Simulation summary

HSE06 predicts that AlYO3 (P3m1) has a calculated direct gap E$_g$,dir of 4.495 eV.
HSE06@PBE predicts that γ-Si3N4 (Fd-3m) (+0.75% biaxial strain in the (001) plane) has a calculated direct gap E$_g$,dir of 4.620 eV. In experiments on unstrained Si3N4 (cubic spinel, Fd-3m), the band gap is 4.8 eV (powder, soft X-ray absorption and emission spectroscopy).
PBEsol predicts that ordered Cd$_{0.25}$Zn$_{0.75}$S$_{0.75}$Se$_{0.25}$ (Pm, No. 6) has a calculated direct gap E$_g$,dir of 1.505 eV.
HSE06@PBE gives ordered Sn$_{0.5}$Ge$_{0.5}$Se$_{0.875}$Te$_{0.125}$ (Pm, No. 6) (uniaxial strain ∥ [100]: +1%) a calculated direct gap E$_g$,dir of 1.137 eV.
mBJ gives Hf2ZrSnS8 (I-42m) a calculated direct gap E$_g$,dir of 1.887 eV.
HSE06 gives zinc-blende aluminum arsenide (F$\bar{4}$3m, No. 216) a calculated direct gap E$_g$,dir of 2.937 eV. In experiments on AlAs (F-43m), the smallest direct gap is 3.02 eV (at room temperature).
PBEsol predicts that Ruddlesden-Popper strontium orthotitanate (I4/mmm, No. 139) (at 4 gigapascals) has a calculated direct gap E$_g$,dir of 2.156 eV.
PBE0@PBE predicts that Hf$_8$O$_{13}$ (R$\bar{3}$, No. 148) ((10$\bar{1}$0) plane strained biaxially by +1.6%) has a calculated direct gap E$_g$,dir of 2.046 eV.
B3LYP gives YSc$_2$Ga$_3$N$_6$ (Cm, No. 8) a calculated direct gap E$_g$,dir of 3.079 eV.
r2SCAN gives Zn2SiO4 (I-42d) a calculated direct gap E$_g$,dir of 3.465 eV. Experimentally, Zn2SiO4 (willemite, R-3) has a band gap of 5.4 eV.
LDA predicts that c-boron nitride has a calculated direct gap E$_g$,dir of 8.880 eV. As measured, BN (hexagonal (layered), P63/mmc) has a smallest direct gap of 6.42 eV (film, 300 K, photocurrent excitation spectroscopy).
HSE06@PBE predicts that ordered GaTe$_{0.25}$Se$_{0.5}$S$_{0.25}$ (P3m1, No. 156) has a calculated direct gap E$_g$,dir of 1.213 eV.
HSE06@PBE gives an atomically thin sheet of BSb (boron antimonide) (biaxially strained in plane by -1%) a calculated direct gap E$_g$,dir of 0.504 eV.
HSE06@PBE gives ordered Sn$_{0.5}$Ge$_{0.5}$Te (P2$_1$/m, No. 11) a calculated direct gap E$_g$,dir of 0.457 eV.
HSEsol gives an atomically thin sheet of SnSe$_2$ (tin(IV) selenide) a calculated direct gap E$_g$,dir of 1.821 eV.
HSE06 gives Cs2FeCdGe6N6 (Fm-3m) a calculated direct gap E$_g$,dir of 2.954 eV.
PBE+D3 gives As$_2$SeTe$_2$ (R3m, No. 160) a calculated direct gap E$_g$,dir of 0.157 eV.
SCAN predicts that Pb2TiSnO6 (P4/mmm) has a calculated direct gap E$_g$,dir of 2.210 eV.
PBEsol predicts that cuprite copper(I) oxide ((001) plane strained biaxially by +1.5%) has a calculated direct gap E$_g$,dir of 0.474 eV. In the lab, unstrained Cu2O (cuprite, Pn-3m) shows a band gap of 2.2 eV.
PBE gives SrAl$_2$HfO$_6$ (P4/mmm, No. 123) (at 10 gigapascals) a calculated direct gap E$_g$,dir of 2.893 eV.
optB88-vdW gives an atomically thin sheet of HfSn$_2$S$_5$Se (biaxially strained in plane by -0.75%) a calculated direct gap E$_g$,dir of 1.327 eV.
HSE06@PBE gives calcite calcium carbonate ((0001) plane strained biaxially by +1.6%) a calculated direct gap E$_g$,dir of 7.427 eV.
LDA (VWN) gives cubic perovskite magnesium metatitanate a calculated direct gap E$_g$,dir of 2.162 eV. Measurements on MgTiO3 (R-3) find a band gap of 3.7 eV (298 K).
HSE06@PBE gives ordered Sn$_{0.125}$Si$_{0.875}$C (Pm, No. 6) ((001) plane strained biaxially by +0.75%) a calculated direct gap E$_g$,dir of 2.571 eV.
vdW-DF predicts that ordered Zr$_{0.5}$Ti$_{0.5}$Se$_2$ (P$\bar{4}$m2, No. 115) has a calculated direct gap E$_g$,dir of 0.219 eV.
HSE06+D3(BJ) gives rutile GeO2 (P42/mnm) a calculated direct gap E$_g$,dir of 3.063 eV. In the lab, it shows a band gap of 4.68 eV (rutile).
HSE06@PBE predicts that MgGeAs2 (I-42d) has a calculated direct gap E$_g$,dir of 1.420 eV.
HSE06@PBE predicts that Sn$_4$ZrSe$_{10}$ (P$\bar{3}$m1, No. 164) has a calculated direct gap E$_g$,dir of 1.482 eV.
PBE+D3(BJ) predicts that ordered GaTe$_{0.25}$Se$_{0.75}$ (P3m1, No. 156) (uniaxial strain ∥ [1$\bar{1}$00]: -2.25%) has a calculated direct gap E$_g$,dir of 0.435 eV.
r2SCAN+rVV10 gives PbSnSSe (Amm2, No. 38) (uniaxial strain ∥ [100]: -3%, transverse dimensions constant) a calculated direct gap E$_g$,dir of 0.896 eV.
HSE06@PBE predicts that ZrGeO$_4$ (zirconium germanate) (P321, No. 150) (at 0.5 gigapascals) has a calculated direct gap E$_g$,dir of 5.846 eV.
PBE gives ordered Ba$_{0.25}$Sr$_{0.25}$Ca$_{0.5}$TiO$_3$ (I4/mmm, No. 139) a calculated direct gap E$_g$,dir of 1.875 eV.